DFT results

Task: estimate the DFT-PBEsol result for S5 Se3 Zn8 in P3m1, No. 156 (+1% biaxial strain parallel to (0001)).
Answer: volume 21 Å^3/atom

Q: What does DFT-PBE give for LiFeO₂ (lithium iron(III) oxide) in I4₁/amd, No. 141?
A: The volume is 9 Å^3/atom.

Q: What does DFT-PBEsol give for Hf1 O8 Zr3 in P4̄m2, No. 115?
A: The volume is 11 Å^3/atom.

Task: estimate the SevenNet-0+D3(BJ) (machine-learned potential) result for Al1 Ga1 N2 in P3m1, No. 156.
Answer: volume 11 Å^3/atom

Q: What does AM05 give for Cd1 O4 Sn3 in P3m1, No. 156?
A: The volume is 19 Å^3/atom.

Q: What does DFT-PBEsol give for Co11 Rh1 in Pmm2, No. 25 (+3% biaxial strain parallel to (100))?
A: The volume is 11 Å^3/atom.

Q: What does PET-OMat-S (machine-learned potential) give for NbSiC2 in P3m1 (-2.4% biaxial strain in the (0001) plane)?
A: The volume is 12 Å^3/atom.

Q: What does MEAM (force field) give for Co7 Mn1 in P4/mmm, No. 123?
A: The volume is 11 Å^3/atom.

Task: estimate the DFT-PBEsol result for TaNbC2 in R-3m (at 3 GPa).
Answer: volume 11 Å^3/atom

Task: estimate the DFT-PBEsol result for Ruddlesden–Popper Sr₃Co₂O₅Cl₂.
Answer: volume 15 Å^3/atom
In experiments on it, the volume is 15.06 Å³/atom (diffraction).

Task: estimate the DFT-PBEsol result for Ga1 Sb1 Se1 Te2 in Imm2, No. 44 (ε_[001] = +1.5%, uniaxial).
Answer: volume 27 Å^3/atom

Q: What does DFT-PBEsol give for B2 C1 S1 in R3m, No. 160 (at p = 1.5 GPa)?
A: The volume is 9 Å^3/atom.

Q: What does DFT-r2SCAN give for Au1 In1 Pd6 in P4/mmm, No. 123?
A: The volume is 16 Å^3/atom.

Task: estimate the PET-OMat-S (machine-learned potential) result for ZrTiO₄ (zirconium titanate) in I4̄m2, No. 119 (+1% biaxial strain parallel to (001)).
Answer: volume 13 Å^3/atom

Q: What does GFN1-xTB (tight binding) give for Si (silicon) in C2/m, No. 12 (ε_[100] = +2.4%, uniaxial)?
A: The volume is 23 Å^3/atom.
Experiment gives unstrained Si (Fd-3m) a volume of 20.02 Å³/atom (298 K, diffraction).

Task: estimate the MACE-MPA-0 (machine-learned potential) result for Cd7 S5 Se2 in R3m, No. 160 (-1.5% biaxial strain parallel to (0001)).
Answer: volume 27 Å^3/atom

Q: What does PET-OMAD-S (machine-learned potential) give for Cl6 Cu1 In1 Rb2 in Fm3̄m, No. 225 (-2.4% biaxial strain parallel to (001))?
A: The volume is 24 Å^3/atom.

Q: What does DFT (LDA) give for KSbO3 in R-3?
A: The volume is 15 Å^3/atom.
Experiment gives it a volume of 15.11 Å³/atom (diffraction).

Task: estimate the SevenNet-0 (machine-learned potential) result for Ge1 O6 Si1 Sn1 in P2, No. 3.
Answer: volume 18 Å^3/atom

Q: What does DFT-r2SCAN give for Nb4TiCN4 in R3m (at 7.5 GPa)?
A: The volume is 10 Å^3/atom.

Q: What does DFT-PBEsol give for CdZnO2 in P3m1 (at 20 GPa)?
A: The volume is 12 Å^3/atom.

Q: What does PET-OMat-S (machine-learned potential) give for Ag1 As1 Cl1 In1 in I2₁2₁2₁, No. 24 (+2% biaxial strain parallel to (001))?
A: The volume is 31 Å^3/atom.

Q: What does DFT-PBEsol give for Ge1 O8 Si3 in P321, No. 150 (+1% biaxial strain parallel to (0001))?
A: The volume is 17 Å^3/atom.

Task: estimate the GFN1-xTB (tight binding) result for Mo1 S4 W1 in P6̄m2, No. 187 (ε_[112̄0] = -2.4%, uniaxial).
Answer: volume 17 Å^3/atom